Calculated properties

compound, space group, system, theory, remark, result, measured
Li5CuO2S, P4/mmm, "As substituting for S, 1 in 4", SevenNet-0 (machine-learned potential), -, substitution energy 2.39 eV, -
MoIr3, Pm-3m, "(111) surface, 8.9 Å film", GGA-PBEsol, -, computed E_gap 0.00 eV, -
Sr₂GaTaO₆ (100) surface, I4/m, 11.1 Å film, GGA-PBEsol, -, E_vac − E_CBM 2.64 eV, -
ZrSiC₂ (101̄0) surface, P6₃mc, 8.8 Å film, HSE06@PBE, -, computed minimum direct band gap 1.338 eV, -
beta-GaN (110) surface, -, 7.9 Å film, GGA-PBE, -, E_vac − E_CBM 4.00 eV, GaN (P63mc): electron affinity 4.1 eV
Cs₂SnBrI₅, I4mm, "Nb substitutional on Sn, 1 in 4", GGA-PBEsol, "doubtful: the moment doesn't fit the electron count, so bands are partly filled on this k-mesh", net spin magnetic moment per cell 0.500 μ_B; maximum site-projected spin moment 0.276 μ_B, -
LuYO3, P3m1, -, WC, -, computed E_gap 4.06 eV, -
GaAl₅AsP₅, Pmm2, -, GGA-PBEsol, -, direction-averaged hole mass mh (harmonic mean) 0.320 m_e, -
TiTaSi4, C2/m, "(100) surface, 6.8 Å film", r²SCAN, -, computed E_gap 0.00 eV, -
Cr2C, P-3m1, "(10-10) surface, 9.7 Å film", GGA-PBE, doubtful: it includes the strain energy of another functional's geometry, E_surf 3.12 J/m², -
Cd₈Zn₃HgS₂Se₁₀, P1, "Sb substitutional on Se (site 4 of 10), 1 in 10", GGA-PBE, -, substitution energy 1.91 eV, -
TaNbP2, Pmm2, -, GGA-PBEsol, -, cell length a 3.284 Å; b 3.323 Å; lattice constant c 5.689 Å, -
W2MoSi6, C222, -, GGA-PBEsol, doubtful, isotropic shear modulus μ (Hill approximation) 160.2 GPa; Hill-averaged Young's modulus 391.0 GPa; isotropic Poisson ratio (VRH) 0.221; longitudinal acoustic velocity (polycrystalline average) 7.128 km s⁻¹; polycrystalline transverse sound velocity 4.268 km s⁻¹; Debye temperature ΘD from the average sound velocity 593.9 K, -
WAl₅, P6₃22, "neutral W monovacancy, 48-atom cell", optB88-vdW, -, electronic DOS in a window of about ±0.4 eV centered on the Fermi energy 0.230 states/eV per atom, -
InBi, F4̄3m, -, GGA-PBEsol, -, cell volume per atom 38.0 Å^3/atom, InBi (P4/nmm): volume 29.88 Å³/atom (diffraction)
wurtzite ZnO (101̄0) surface, -, 8.5 Å film, Tersoff (force field), -, E_surf 0.59 J/m², -
HfTiN2, P4/mmm, "neutral Ti-on-Hf antisite, 32-atom cell, from the pure elements", PET-MAD-S 1.6 (machine-learned potential), -, energy of formation -0.21 eV, -
AgAl3, P2/c, -, EAM (force field), -, cell volume per atom 16.7 Å^3/atom, -
α-cristobalite SiO2, P41212, "(100) surface, 5.1 Å film", GGA-PBE, -, E_surf 0.62 J/m², "SiO2 (amorphous): mean surface energy 0.259 J/m² (296 K, surface enthalpy, dried precipitated silica gel, heat of solution calorimetry)"
Ta₂Ga₃ (100) surface, P4/m, 9.5 Å film, GGA-PBEsol, -, work function 4.28 eV, -
B11 TiCu (001) surface, -, 17.5 Å film, r²SCAN, -, electronic DOS in a window of about ±0.2 eV centered on the Fermi energy 0.878 states/eV per atom, -
YNbO₄, P2₁, -, GGA-PBEsol, -, effective mass of electrons 1.47 m_e, -
Ca2HfRuO6, I4/m, -, PBE+rVV10L, -, cell volume per atom 12.3 Å^3/atom, -
Pb₂ZrTiO₆, P4mm, "N substitutional on O (next to 1 Zr), 1 in 24", GGA-PBE, -, substitution energy 5.23 eV, -